| formula | symmetry | system | functional | volume [Å³/atom] | lab value |
|---|---|---|---|---|---|
| CsCl-type AlIr | - | [001] axis strained uniaxially by -0.75% | OFR2 | 13.3 | - |
| tetragonal Cr₂B | - | [001] axis strained uniaxially by +1% | PBEsol | 9.2 | unstrained Cr2B (I4/mcm): volume 9.67 Å³/atom (diffraction) |
| trigonal V₂Ag₂MgBaO₈ | P3̄ | [0001] axis strained uniaxially by -0.8% | r2SCAN | 13.5 | - |
| orthorhombic Sc₈AsPBi₆ | Immm | (100) biaxial strain, ε = +0.5% | BEEF-vdW | 25.9 | - |
| C16H4Cl4N4 | P-1 | -0.5% biaxial strain in the (001) plane | HSE06+D3(BJ) | 12.8 | unstrained C16H4Cl4N4 (P-1): volume 12.89 Å³/atom (296 K, diffraction) |
| alpha-GeSe | Pnma | at p = 2 GPa | r²SCAN+rVV10 | 22.3 | GeSe (Pnma) at ambient pressure: volume 22.91 Å³/atom (diffraction) |
| orthorhombic Pt₂Ta₂GeSi | Pmc2₁ | - | PBEsol | 15.3 | - |
| Hf2ScN | P63/mmc | -3% biaxial strain in the (10-10) plane | PET-MAD-S 1.6 (machine-learned potential) | 16.9 | - |